Computed values

With optPBE-vdW, we obtain for PdFe₄Mn₅ [P4/mmm, No. 123] a total magnetic moment per atom of 1.7 μB/atom.
Calculations on HfInAlMgO₆ [R3, No. 146] with LDA (VWN) yield a calculated Eg of 3.6 eV.
With GGA-PBEsol, we obtain for Bi₂Cd₄O [I4/mmm, No. 139] a ΔHf of -0.1 eV per atom.
Calculations on Pb₂Pd₆Sc [P6̄2m, No. 189] with HSE06 hybrid DFT yield an average DOS within approximately ±0.2 eV of the Fermi level of 0.184 states/eV per atom.
In experiments on GeSe (orthorhombic, Pnma) at ambient pressure, the density is 5.56 g/cm³. Calculations on GeSe (germanium monoselenide) [P6₃/mmc, No. 194] (at 2 GPa) with r2SCAN+rVV10 yield a ρ of 5.811 g/cc, an avg. NN distance rNN of 2.795 Å and a smallest separation between any germanium atom and another atom of 2.795 Å.
Calculations on Pd₄CuSe [C2/m, No. 12] with GGA-PBEsol yield a ΔHf of -0.1 eV per atom.
Calculations on AuZrMg [P6̄2m, No. 189] (on the lattice of MgZrPd) with GGA-PBEsol yield a bulk modulus B of 108 GPa.
Calculations on C₅H₄N₂S₂ [P2₁/m, No. 11] with r2SCAN+D3(BJ)-ATM yield a me* of 1.46 m0.
Calculations on IrO₂ (iridium dioxide) [P4₂/mnm, No. 136] with GGA-PBEsol yield an average DOS within approximately ±0.2 eV of the Fermi level of 0.468 states/eV per atom.
With GGA-PBEsol, we obtain for Ru₃Zr₃Si₂Ge [P6̄2c, No. 190] a ΔHf of -0.9 eV per atom.
With HSE06 hybrid DFT, we obtain for γ-brass In₄Cu₉ (at 2.5 GPa) a calculated Eg of 0.0 eV.
Calculations on CdSr₅ [P4/mmm, No. 123] with HSE06 hybrid DFT yield a calculated Eg of 0.0 eV.
With GGA-PBEsol, we obtain for Y₃MgLi₂S₆ [C2/m, No. 12] an average volume per atom of 19 Å³ per atom.
Calculations on InCuNi₂ [P4/mmm, No. 123] with HSE06 hybrid DFT (remark: doubtful: it includes the strain energy of another functional's geometry) yield a ΔHf of -0.1 eV per atom.
Calculations on CaBe2Ge2-type Ir₂YSi₂ (-1.2% uniaxial strain along [001]) with revTPSS yield an average DOS within approximately ±0.2 eV of the Fermi level of 0.487 states/eV per atom.
Calculations on AlB₂N₂P [P3m1, No. 156] with PET-MAD-S 1.6 (machine-learned potential) yield a lowest optical-branch frequency at the BZ center (negative for an imaginary mode) of 219.2 cm⁻¹.
In experiments on InP (F-43m), the volume is 25.03 Å³/atom (diffraction). Calculations on rock-salt InP [Fm-3m] with MS0 yield an average volume per atom of 21 Å³ per atom.
With PBEsol+SOC, we obtain for CuCsF₆ [R3̄, No. 148] (+1% biaxial strain in the (10-10) plane) a calculated Eg of 0.9 eV.
As measured, LaZn4 (Cmcm) has a volume of 20.01 Å³/atom (296 K, diffraction). With r2SCAN meta-GGA, we obtain for LaZn4 [Cmcm] an average volume per atom of 19 Å³ per atom.
Calculations on Sn₄Cu₃SrO₁₂ [Im3̄, No. 204] with PBEsol+SOC yield a largest atomic spin magnetic moment of 0.581 Bohr magnetons and a max. abs. orbital moment on a single atom of 0.057 Bohr magnetons.
Calculations on MnCo5Tl6 [Cmmm] (+2% biaxial strain in the (001) plane) with r2SCAN meta-GGA (remark: doubtful) yield a total energy per atom referenced to zero strain of 3.697 meV/atom and an average in-plane stress (tensile positive) of 1.625 GPa.
With r2SCAN meta-GGA, we obtain for Ga₉Mn₃Y [C2/m, No. 12] (remark: doubtful) an average volume per atom of 16 Å³ per atom.
Calculations on CdInSbTe [R3m] with SevenNet-0+D3(BJ) (machine-learned potential) yield a GH of 8.66 GPa, an aggregate Young's modulus Y (VRH) of 24.23 GPa, a C11 of 52.80 GPa, a C12 of 33.54 GPa, a C13 of 33.13 GPa and a C33 of 57.33 GPa.
Calculations on In2Al3AsSb4 [R3m] with HSE06 hybrid DFT (remark: doubtful: it includes the strain energy of another functional's geometry) yield a ΔHf of -0.3 eV per atom.
Calculations on Sb₂S₂Se [R3̄m, No. 166] with r2SCAN+D3(BJ) (remark: doubtful) yield a directional harmonic mean hole mass ⟨1/mh*⟩⁻¹ of 0.804 m0.
Calculations on C₂Cl₆Zn [P2₁/c, No. 14] (at 2 GPa) with HSE06+BSE yield an electron–hole binding energy of the lowest direct excitonic state of 1.459 eV, a spectral position of the lowest-energy bright exciton of 3.362 eV and a BSE refractive index at 589 nm of 1.903.
With PET-OMat-S (machine-learned potential), we obtain for In3P2As [I4/mmm] a C44 of 17.22 GPa, a ν_VRH of 0.301, a polycrystalline P-wave velocity of 4.021 km s⁻¹, a vt (polycrystal) of 2.144 km s⁻¹ and a θD from the mean sound velocity of 254.4 K.
With r2SCAN+rVV10+SOC, we obtain for InScS₂ [P6₃/mmc, No. 194] (-1% biaxial strain in the (10-10) plane) a me* of 0.40 m0.
Calculations on PbTa₂O₆ (lead metatantalate) [P4/mmm, No. 123] with DFT-LDA yield a calculated lowest direct bandgap of 2.664 eV.
Calculations on Ag₆AsPS₆ [R3, No. 146] with r2SCAN+D3(BJ) yield an average volume per atom of 21 Å³ per atom.
With HSE06 hybrid DFT, we obtain for GaInAl2N4 [C2/m] (on the lattice of ScInAl2N4) a calculated lowest direct bandgap of 3.033 eV.
Measurements on Pb2SnSe3 (alloy, Fm-3m) find a band gap of 0.1 eV (film, doped, 2 K, infrared Landau-level magneto-spectroscopy). With GGA-PBEsol, we obtain for Pb₂SnSe₃ [P3̄m1, No. 164] a calculated Eg of 0.0 eV.